{"compound": "Cs2Ag2TiS4", "space_group": "P42/mcm", "system": "on the r2SCAN+rVV10 structure", "method": "HSE06 hybrid DFT", "calculated band gap Eg [eV]": 2.39, "observed": "band gap = 2.44 eV (optical absorption)"}
{"compound": "Dy4GaSbS9", "space_group": "Aea2", "system": "on the r2SCAN structure", "method": "r2SCANh", "remark": "4f levels left out", "calculated band gap Eg [eV]": 3.18, "observed": "band gap = 2.58 eV (orthorhombic)"}
{"compound": "ZrSiO₄", "space_group": "I4₁/amd", "system": "on the r2SCAN structure", "method": "evGW0", "calculated band gap Eg [eV]": 7.65, "observed": "band gap = 6.5 eV (body-centred tetragonal, approximate experimental value)"}
{"compound": "wurtz-stannite AgCd₂GaS₄", "method": "r2SCANh", "calculated band gap Eg [eV]": 2.24, "observed": "band gap = 2.28 eV (single crystal, 297 K, optical absorption edge)"}
{"compound": "KV₂O₄(IO₃)₃", "space_group": "Ima2", "system": "on the r2SCAN structure", "method": "B3LYP", "calculated band gap Eg [eV]": 3.15}
{"compound": "BaMgF₄", "space_group": "Cmc2₁", "method": "r2SCANh", "calculated band gap Eg [eV]": 9.06, "observed": "optical gap = 9.5 eV (absorption onset from transmission and excitation spectra)"}
{"compound": "Na₆Si₃OS₈", "space_group": "P2₁/c", "system": "on the r2SCAN structure", "method": "B3LYP", "calculated band gap Eg [eV]": 4.94, "observed": "Na6Si3OS8 (monoclinic): band gap = 3.57 eV"}
{"compound": "cotunnite-type PbBr₂", "method": "HSE06 hybrid DFT", "calculated band gap Eg [eV]": 3.47, "observed": "band gap = 4.1 eV (8 K, two-photon excitation spectroscopy)"}
{"compound": "Ba₂YCu₄O₈", "space_group": "Cmmm", "method": "revPBE", "calculated band gap Eg [eV]": 0.00}
{"compound": "Tl₆SI₄", "space_group": "P4/mnc", "system": "on the r2SCAN+rVV10 structure", "method": "HSE06 with spin-orbit coupling", "calculated band gap Eg [eV]": 1.78, "observed": "band gap = 2.04 eV"}
{"compound": "epsilon-FeSi", "space_group": "P2₁3", "method": "r2SCAN+D4", "calculated band gap Eg [eV]": 0.31, "observed": "band gap = 0.07 eV (cubic B20, single crystal, infrared reflectivity)"}
{"compound": "Na₂ZnGe₂S₆", "space_group": "Cc", "system": "on the r2SCAN structure", "method": "QSGW", "calculated band gap Eg [eV]": 4.81, "observed": "band gap = 3.25 eV"}
{"compound": "CdCl2-type CoCl2", "space_group": "R-3m", "system": "on the r2SCAN+U+rVV10 structure", "method": "HLE17", "calculated band gap Eg [eV]": 2.24, "observed": "optical gap = 3.35 eV (single crystal, charge-transfer absorption edge)"}
{"compound": "NaMnF₃", "space_group": "Pnma", "method": "PBE0", "calculated band gap Eg [eV]": 5.69}
{"compound": "ZnCr2O4", "space_group": "Fd-3m", "method": "vdW-DF2", "calculated band gap Eg [eV]": 1.75}
{"compound": "GdMnO3", "space_group": "Pnma", "method": "r2SCAN+U", "calculated band gap Eg [eV]": 0.47, "observed": "optical gap = 1.2 eV (roughly, taken as an indirect gap, at an unstated temperature, from a Tauc plot of absorption, on a sol-gel sample)"}
{"compound": "rutile ZnF₂", "space_group": "P4₂/mnm", "method": "r2SCAN0", "calculated band gap Eg [eV]": 7.46, "observed": "band gap = 7.0 eV"}
{"compound": "weissbergite (TlSbS2)", "space_group": "P-1", "system": "on the r2SCAN+rVV10 structure", "method": "B3LYP", "remark": "it relaxed far from the starting structure", "calculated band gap Eg [eV]": 2.35, "observed": "band gap = 1.42 eV (thermal gap, conductivity vs temperature)"}
{"compound": "BaTm₂ZnO₅", "space_group": "Pnma", "method": "HSEsol", "remark": "4f levels left out", "calculated band gap Eg [eV]": 4.70}
{"compound": "spinel MnCr₂S₄", "method": "HSEsol", "calculated band gap Eg [eV]": 1.89}
{"compound": "rock-salt CrN", "space_group": "Fm-3m", "system": "on the r2SCAN structure", "method": "G0W0@r2SCAN+U", "calculated band gap Eg [eV]": 1.52}
{"compound": "CdI2-type CoBr₂", "system": "on the r2SCAN+U+rVV10 structure", "method": "PBEsol+DMFT at 600 K, paramagnetic", "calculated band gap Eg [eV]": 3.40, "observed": "CoBr2 (P-3m1): band gap = 3.0 eV (film, 1 layer, scanning tunnelling spectroscopy)"}
{"compound": "tetragonal CsAuCl3 perovskite", "space_group": "I4/mmm", "method": "revPBE+D3", "calculated band gap Eg [eV]": 0.67}
{"compound": "Cs₂CdSn₃Se₈", "space_group": "P2₁2₁2₁", "system": "on the r2SCAN+rVV10 structure", "method": "G0W0@r2SCAN, plus r2SCAN's shift by spin-orbit coupling", "calculated band gap Eg [eV]": 2.39, "observed": "band gap = 2.16 eV (orthorhombic)"}
{"compound": "B-type Sm₂O₃", "method": "HSE06+D3", "remark": "4f levels left out", "calculated band gap Eg [eV]": 5.35, "observed": "Sm2O3 (B-form, C2/m): optical gap = 5.04 eV (film, 298 K, UV absorption edge)"}
{"compound": "GdAs", "space_group": "Fm-3m", "method": "HSE06+D3", "calculated band gap Eg [eV]": 0.00}
{"compound": "SbAs", "space_group": "R3m", "method": "revPBE", "calculated band gap Eg [eV]": 0.00, "observed": "band gap = 0 eV (metallic, no gap)"}
{"compound": "cubic Si₃N₄", "system": "on the r2SCAN structure", "method": "G0W0@r2SCAN", "calculated band gap Eg [eV]": 5.45, "observed": "band gap = 4.8 eV (cubic spinel, powder, soft X-ray absorption and emission spectroscopy)"}
{"compound": "GaN", "method": "HSE06 hybrid DFT", "calculated band gap Eg [eV]": 3.21, "observed": "band gap = 3.4 eV (wurtzite, at Γ)"}
{"compound": "Tl3TaS4", "space_group": "I-43m", "system": "on the r2SCAN+rVV10 structure", "method": "CAM-B3LYP", "calculated band gap Eg [eV]": 5.81, "observed": "band gap = 2.6 eV"}
{"compound": "spinel ZnCr₂Se₄", "system": "on the r2SCAN structure", "method": "mTASK", "calculated band gap Eg [eV]": 0.69, "observed": "optical gap = 1.28 eV (at room temperature, by optical measurement, on a single crystal)"}
{"compound": "Li₃N", "space_group": "P6/mmm", "system": "on the r2SCAN structure", "method": "QSGW with the vertex", "calculated band gap Eg [eV]": 2.89, "observed": "band gap = 2.2 eV (300 K)"}